Computed values

Ba4SrTe5 in R-3m, rhombohedral, +3.6% uniaxial strain along [0001]
functional: HSE06
remark: without LO-TO splitting
highest optical phonon frequency at Γ: 145 1/cm

Cs2MoOBr5 in I4mm, tetragonal, on the lattice of Cs2MoOCl5
functional: PBEsol
net magnetic moment μ: 0.11 μ_B/atom

Ba2In2O5 in P21/c, monoclinic
functional: LMBJ
electron effective mass m*: 0.58 m_e

Cd2Zn3Se3Te2 in R3m, rhombohedral, +1% biaxial strain in the (11-20) plane, other dimensions held
functional: Stillinger-Weber (force field)
remark: without LO-TO splitting
highest optical phonon frequency at Γ: 306 1/cm

wurtzite ZnO in P63mc, -3% biaxial strain in the (10-10) plane
functional: PBEsol+U
remark: without LO-TO splitting
highest optical phonon frequency at Γ: 568 1/cm
experimental value: ZnO (P63mc): highest zone-centre phonon 552 cm⁻¹ (the silent B1 mode, at 10 K, by inelastic neutron scattering, on a single crystal)

Mg2Zn2STe3 in Pmm2, +3% uniaxial strain along [100], other dimensions held
functional: PBEsol
lowest zone-centre optic mode frequency (negative when imaginary): 46.38 1/cm

Cd3Se2Te in P3m1
functional: PBEsol
ΔE_f: -0.49 eV/atom

CaI2 in P42/mnm, tetragonal
functional: PBEsol
calculated lowest direct bandgap: 3.223 eV

W2NiAl3 in R-3m, rhombohedral
functional: EAM (force field)
remark: doubtful: it relaxed to a cell whose proportions differ from the given one's by over 8%
V/N: 15.3 Å³/atom

In4Sb3P in P-43m, cubic
functional: PBEsol
speed of sound (longitudinal, polycrystalline): 3.696 km s⁻¹
polycrystalline transverse sound velocity: 1.958 km s⁻¹
Debye temperature (elastic): 204.9 K

CuBS2 in I-42d, tetragonal, +0.75% biaxial strain in the (100) plane
functional: HSE06
calculated lowest direct bandgap: 2.843 eV
experimental value: unstrained CuBS2 (I-42d): band gap 3.61 eV (powder, UV-Vis diffuse reflectance)

Ga3AlSbAs3 in Amm2, orthorhombic
functional: GFN1-xTB (tight binding)
bulk modulus: 58 GPa